WMoGe2Si2 in Amm2 was studied in PET-OMAD-S (machine-learned potential), where its mean atomic volume equals 14 Å³ per atom.

NbMoCSi in P3m1 (P3m1 order with 57% unlike pairs) was studied in r2SCAN meta-GGA, where its mean atomic volume equals 13 Å³ per atom.

As measured, GaN (P63mc) has a volume of 11.52 Å³/atom (diffraction). Within GFN1-xTB (tight binding), GaN in R3̄m, no. 166 is found to have a mean atomic volume of 14 Å³ per atom.

As measured, unstrained BaZrO3 (Pm-3m) has a volume of 14.73 Å³/atom (diffraction). Within rigid-ion Morse (force field), cubic BaZrO₃ (+1.5% uniaxial strain along [001]) is found to have a mean atomic volume of 15 Å³ per atom.

Within r2SCAN+D4, Ga₂PSb in P4̄m2, no. 115 is found to have a mean atomic volume of 24 Å³ per atom.

Within DFT-LDA, ReVS₄ in P6̄m2, no. 187 is found to have a mean atomic volume of 16 Å³ per atom.

Within CHGNet 0.3.0 (machine-learned potential), MgCdSTe in R3m, no. 160 (-1% biaxial strain in the (11-20) plane) is found to have a mean atomic volume of 29 Å³ per atom.

CdCu5 in P6/mmm was studied in r2SCAN meta-GGA, where its mean atomic volume equals 14 Å³ per atom.

RuIrO4 in Cmmm (-0.8% biaxial strain in the (010) plane) was studied in r2SCAN meta-GGA, where its mean atomic volume equals 10 Å³ per atom.

ZrNbCN in P4/mmm (-1% uniaxial strain along [001]) was studied in r2SCAN meta-GGA, where its mean atomic volume equals 12 Å³ per atom.

Within r2SCAN meta-GGA, PbAl₂HfO₆ in P4/mmm, no. 123 (at 4 GPa) is found to have a mean atomic volume of 10 Å³ per atom.

MoAg in Pm3̄m, no. 221 was studied in PW91, where its mean atomic volume equals 17 Å³ per atom.

Within DFT (PBE), Zn₂SnGeO₆ in R3, no. 146 is found to have a mean atomic volume of 11 Å³ per atom.

Hg₃SeTe₂ in I4̄m2, no. 119 was studied in r2SCAN meta-GGA, where its mean atomic volume equals 34 Å³ per atom.

NaTl-type LiCd in Fd3̄m, no. 227 was studied in r2SCAN meta-GGA, where its mean atomic volume equals 19 Å³ per atom.

Within DFT (PBEsol), Cs₂PdAgF₆ in Fm3̄m, no. 225 is found to have a mean atomic volume of 17 Å³ per atom.

TaNb₆P₇ in P6̄m2, no. 187 was studied in PET-MAD-S 1.6 (machine-learned potential), where its mean atomic volume equals 16 Å³ per atom.

Measurements on YAlO3 (P63/mmc) find a volume of 12.34 Å³/atom (diffraction). Within DFT (PBE), cubic perovskite YAlO₃ is found to have a mean atomic volume of 10 Å³ per atom.

NaFeNb₂O₆ in P4/mmm, no. 123 (at 10 GPa) was studied in DFT (PBE), where its mean atomic volume equals 12 Å³ per atom.

Experimentally, unstrained NiAs (P63/mmc) has a volume of 14.07 Å³/atom (diffraction). nickeline (NiAs) in P63/mmc (+2% biaxial strain in the (10-10) plane) was studied in PET-OMat-S (machine-learned potential), where its mean atomic volume equals 15 Å³ per atom.

HfTaC₂ in C2/m, no. 12 (P4/mmm order) was studied in r2SCAN meta-GGA, where its mean atomic volume equals 12 Å³ per atom.

Within PBE+U, NaNi₂AgF₇ in C2/c, no. 15 is found to have a mean atomic volume of 13 Å³ per atom.

Within PET-OMat-S (machine-learned potential), HfZr₂CrF₁₂ in R3̄m, no. 166 is found to have a mean atomic volume of 18 Å³ per atom.

Ca3PbF8 in P4/mmm was studied in r2SCAN meta-GGA, where its mean atomic volume equals 14 Å³ per atom.

Within DFT (PBEsol), ThCr₂Si₂ in I4/mmm, no. 139 (+3% biaxial strain in the (001) plane) is found to have a mean atomic volume of 17 Å³ per atom.

Within DFT (PBE), V₂Mo₃Ge₂Si in Ibam, no. 72 is found to have a mean atomic volume of 14 Å³ per atom.

CaCu₂O₄ in I4₁/a, no. 88 was studied in MACE-MPA-0 (machine-learned potential), where its mean atomic volume equals 11 Å³ per atom.

Within PET-OMat-S (machine-learned potential), MgZnO₂ in P3m1, no. 156 (-3% uniaxial strain along [0001]) is found to have a mean atomic volume of 12 Å³ per atom.

TiTaSi4 in Amm2 was studied in MACE-MPA-0 (machine-learned potential), where its mean atomic volume equals 14 Å³ per atom.

RuIrNi in I4mm, no. 107 was studied in DFT (PBEsol), where its mean atomic volume equals 13 Å³ per atom.

Within optB86b-vdW, BaAl₄ in I4/mmm, no. 139 is found to have a mean atomic volume of 23 Å³ per atom.

AsTe in Fm3̄m, no. 225 was studied in DFT-LDA, where its mean atomic volume equals 24 Å³ per atom.